{"compound": "inverse spinel nickel ferrite", "space_group": "#74", "experiment": "NiFe2O4 (spinel, Fd-3m): highest zone-centre phonon = 700 cm⁻¹ (powder, Raman)", "method": "LAK", "remark": "without LO-TO splitting", "maximum zone-center phonon frequency (no LO-TO splitting) [cm⁻¹]": 678}
{"compound": "Li2ZrF6", "space_group": "P-31m", "method": "HSE06", "remark": "without LO-TO splitting", "maximum zone-center phonon frequency (no LO-TO splitting) [cm⁻¹]": 580}
{"compound": "cadmium telluride", "experiment": "highest zone-centre phonon = 141 cm⁻¹ (Raman scattering)", "method": "RPBE", "remark": "without LO-TO splitting", "maximum zone-center phonon frequency (no LO-TO splitting) [cm⁻¹]": 121}
{"compound": "pyrochlore yttrium dititanate", "method": "SCAN", "remark": "without LO-TO splitting", "maximum zone-center phonon frequency (no LO-TO splitting) [cm⁻¹]": 788}
{"compound": "magnesium oxide", "experiment": "highest zone-centre phonon = 401 cm⁻¹ (rocksalt, powder, IR absorption)", "method": "PET-MAD, harmonic, on a structure that the potential relaxed and DFT didn't", "remark": "without LO-TO splitting", "maximum zone-center phonon frequency (no LO-TO splitting) [cm⁻¹]": 404}
{"compound": "InTi₂C", "space_group": "#194", "method": "HSE06", "remark": "without LO-TO splitting", "maximum zone-center phonon frequency (no LO-TO splitting) [cm⁻¹]": 653}
{"compound": "tetragonal yttrium phosphate", "experiment": "highest zone-centre phonon = 1058 cm⁻¹ (Raman)", "method": "revPBE+D3", "remark": "without LO-TO splitting", "maximum zone-center phonon frequency (no LO-TO splitting) [cm⁻¹]": 1027}
{"compound": "potassium lead chloride", "space_group": "#14", "method": "LDA", "remark": "without LO-TO splitting", "maximum zone-center phonon frequency (no LO-TO splitting) [cm⁻¹]": 223}
{"compound": "copper(II) metaarsenite", "space_group": "#135", "experiment": "highest zone-centre phonon = 806.4 cm⁻¹ (tetragonal trippkeite (schafarzikite type), 295 K, Raman spectroscopy)", "method": "PBE+D3", "remark": "without LO-TO splitting", "maximum zone-center phonon frequency (no LO-TO splitting) [cm⁻¹]": 741}
{"compound": "TbPO4", "space_group": "I41/amd", "experiment": "highest zone-centre phonon = 1048 cm⁻¹ (295 K, micro-Raman)", "method": "revPBE+D3", "remark": "without LO-TO splitting", "maximum zone-center phonon frequency (no LO-TO splitting) [cm⁻¹]": 1025}
{"compound": "Sc3CrO6", "space_group": "R-3", "method": "r2SCAN+D3", "remark": "without LO-TO splitting", "maximum zone-center phonon frequency (no LO-TO splitting) [cm⁻¹]": 705}
{"compound": "Ti₃GeC₂ MAX phase", "experiment": "highest zone-centre phonon = 664 cm⁻¹ (highest Raman-active mode, A1g, Raman spectroscopy)", "method": "PET-OMat, harmonic, on a structure that the potential relaxed and DFT didn't", "remark": "without LO-TO splitting", "maximum zone-center phonon frequency (no LO-TO splitting) [cm⁻¹]": 648}